layered perovskite MgRb₂F₄, uniaxial strain ε = +1% along [100]
functional: HSE06
remark: without LO-TO splitting
highest zone-center phonon frequency: 422 cm-1

hexagonal NiSrP in P6̄m2
functional: HISS
volume: 19.6 Å³/atom

orthorhombic VMgO₃ in Cmcm
functional: rSCAN
net magnetic moment: 0.20 μB/atom

KSnH in P21/m
functional: HSE06
calculated smallest direct gap: 0.848 eV

tetragonal GaAg₂BaGe in I4mm
functional: HSE06
elastic constant C33: 81.13 GPa
elastic constant C44: 31.90 GPa
Poisson's ratio (Hill average): 0.289
longitudinal speed of sound in a polycrystal: 3.583 km/s
transverse speed of sound in a polycrystal: 1.953 km/s
elastic Debye temperature: 226.4 K

rhombohedral ordered GeSe₀.₅Te₀.₅ in R3m
functional: LDA
bulk modulus: 39 GPa
experiment: GeSe0.5Te0.5 (alloy, R3m): bulk modulus = 43 GPa (synchrotron powder XRD in a diamond anvil cell)

hexagonal Ni₆GeSi₂ in P6̄2m
functional: PBEsol
remark: without LO-TO splitting
highest zone-center phonon frequency: 397 cm-1

trigonal Ga₂Cu₂TiMg in P3̄m1
functional: r²SCAN+D3(BJ)-ATM+SOC
density of states within about 0.2 eV of the Fermi level: 0.313 states/eV per atom

CsNaMg2As2 in P4mm
functional: r²SCAN+D4
mean electron effective mass: 0.18 m_e

tetragonal In₅LiCa in P4/mmm
functional: PBEsol
calculated band gap: 0.00 eV

trigonal SnGe₂ in P3̄m1, biaxially strained by +1% in the (0001) plane, cell otherwise fixed
functional: HSE12
calculated band gap: 0.00 eV

rhombohedral gadolinium orthoaluminate in R3̄c
functional: PBEsol+SOC
largest spin moment on one atom: 6.745 μB
largest orbital moment on one atom, in size: 0.016 μB
experiment: GdAlO3 (Pnma): ordered moment = 6.1 μB (for Gd, below 0.83 of the Néel temperature, neutron diffraction)

monoclinic ZnAg₂GeS₄ in Pc
functional: PET-OMAD-S+D3(BJ) (machine-learned potential)
lowest optical phonon at the zone centre (negative if imaginary): 30.65 cm⁻¹

In3Ga2AsSb4 in Imm2
functional: PBEsol
shear modulus (Hill average): 24.57 GPa
Young's modulus (Hill average): 63.00 GPa
Poisson's ratio (Hill average): 0.282
Vickers hardness (empirical estimate): 3.710 GPa
longitudinal speed of sound in a polycrystal: 3.791 km/s
transverse speed of sound in a polycrystal: 2.089 km/s

orthorhombic ZnPt₂YSr in F222
functional: PBEsol
density of states within about 0.4 eV of the Fermi level: 0.499 states/eV per atom
highest zone-centre vibration of the computed cell: 208.7 cm⁻¹

rhombohedral GaZn₂Sr in R3̄m
functional: HSE06
density of states within about 0.2 eV of the Fermi level: 0.441 states/eV per atom
mean Fermi velocity: 7.007 10⁵ m/s
shear modulus (Hill average): 20.44 GPa
Young's modulus (Hill average): 52.53 GPa
Poisson's ratio (Hill average): 0.285
longitudinal speed of sound in a polycrystal: 3.666 km/s